First-principles data

- InAlS2 (Ima2): LDA m_e* 0.30 m_e
- wolframite-type InVO4 (P2/c), +3% biaxial strain in the (001) plane, other dimensions held: DD-RSH-CAM computed E_g (direct) 3.885 eV
- Ti2MoCu (P4/mmm, No. 123): PBEsol bulk modulus 157 GPa
- In2SSe2 (C2/m, No. 12): PBEsol (remark: without LO-TO splitting) maximum zone-center phonon frequency (no LO-TO splitting) 262 cm-1
- Sc2CH2 (P-3m1, No. 164), ε_biax = +0.5% in the (0001) plane: HSE06 computed energy band gap 0.00 eV
- HfZr2TiO8 (Pm): evGW0@r²SCAN computed energy band gap 6.01 eV
- wurtzite BAs: PBEsol G_VRH 129.7 GPa, VRH Young's modulus 297.9 GPa, elastic modulus C11 332.0 GPa, elastic modulus C12 59.16 GPa, elastic modulus C13 28.40 GPa, elastic modulus C33 375.4 GPa [lab value: BAs (cubic, F-43m): Young's modulus 388 GPa (single crystal); BAs (zinc blende, F-43m): shear modulus 128 GPa (single crystal, from measured elastic constants)]
- In2Se (P-3m1, No. 164), -1.5% equibiaxial strain in (11-20), other strain components zero: optB86b-vdW computed energy band gap 0.00 eV
- WRuAl2 (Ama2): PBEsol volume 14.4 Å3/atom
- SiS2 (P3221), at 4.5 GPa: HISS frequency of the lowest Γ-point optical mode (negative values denote imaginary frequencies) 81.14 cm-1
- ZrW2SSe5 (P3m1): r²SCAN+rVV10 (remark: without LO-TO splitting) maximum zone-center phonon frequency (no LO-TO splitting) 366 cm-1
- Hf3Rh2Pt (P4/mmm, No. 123): PET-MAD-S 1.6 (machine-learned potential) (remark: without LO-TO splitting) maximum zone-center phonon frequency (no LO-TO splitting) 149 cm-1
- ordered Si0.5Ge0.125Sn0.375 (Cm, No. 8): LDA (remark: doubtful: it includes the strain energy of another functional's geometry) enthalpy of formation 0.13 eV per atom
- Mg2Cd4S3Se3 (P3m1, No. 156), P = 4.5 GPa: r2SCAN computed energy band gap 1.72 eV
- ordered Mg0.5Zn0.5S0.5Se0.5 (Pmm2, No. 25): PET-MAD-S 1.6 (machine-learned potential) lattice thermal conductivity (κ_xx + κ_yy + κ_zz)/3 at room temperature 17.41 W m-1 K-1, mean phonon thermal conductivity κ_ph at room temperature, excluding phonon-isotope scattering 18.54 W m-1 K-1
- rock-salt TaC (Fm-3m), -0.5% biaxial strain in the (110) plane: r2SCAN (remark: without LO-TO splitting) maximum zone-center phonon frequency (no LO-TO splitting) 557 cm-1
- AgGaSe2 (C2, No. 5): PBEsol frequency of the highest optical mode at Γ in the computed cell 259.2 cm-1
- PbSnO3 (R3m, No. 160): r2SCAN (remark: doubtful: two programs disagree under PBEsol) c lattice constant 7.143 Å
- Sb2Al2N3P (P3m1): HSE06 enthalpy of formation -0.25 eV per atom
- LiAlC (F-43m, No. 216): PBEsol on HSE06 bands+SOC directionally averaged electron mobility at room temperature 983.0 cm2/V·s, μ_h (300 K, directional average) 129.0 cm2/V·s
- LaIrCu (Imma, No. 74): LDA volume 17.4 Å3/atom
- CsCuCdTe2 (Cmme, No. 67): PET-OMat-S (machine-learned potential) frequency of the lowest Γ-point optical mode (negative values denote imaginary frequencies) -34.40 cm-1
- ordered Cs1.5Rb0.5PdSe2 (C2, No. 5): vdW-DF3-opt2 enthalpy of formation -0.94 eV per atom
- c-Hf3N4: MS-PBEl computed energy band gap 1.15 eV [lab value: band gap 1.8 eV (cubic Th3P4 type, nearly direct; spectroscopy combined with theory, soft X-ray spectroscopy)]
- Hf2In2N (R-3m): PET-MAD-S 1.6 (machine-learned potential) volume 18.6 Å3/atom
- ordered TiAuIn1.5Ga0.5 (Fmmm, No. 69): LDA (remark: doubtful: it includes the strain energy of another functional's geometry) enthalpy of formation -0.32 eV per atom
- MgBiSe2Br (C2/m, No. 12): mTASK m_e* 0.41 m_e
- Cd5ZnS4Se2 (Cm, No. 8): PBEsol bulk modulus 60 GPa
- In6N2P2SbAs (P1, No. 1): PBEsol frequency of the lowest Γ-point optical mode (negative values denote imaginary frequencies) 45.69 cm-1
- CdMn2SnO6 (R3), on the lattice of ZnMn2SnO6: PBEsol (remark: without LO-TO splitting) maximum zone-center phonon frequency (no LO-TO splitting) 609 cm-1
- gamma-CsPbI3 (Pnma, No. 62): r²SCAN+rVV10 computed energy band gap 2.83 eV
- Al2Se5 (I4/m), +0.5% biaxial strain in the (001) plane: r²SCAN+D3(BJ)-ATM computed E_g (direct) 2.131 eV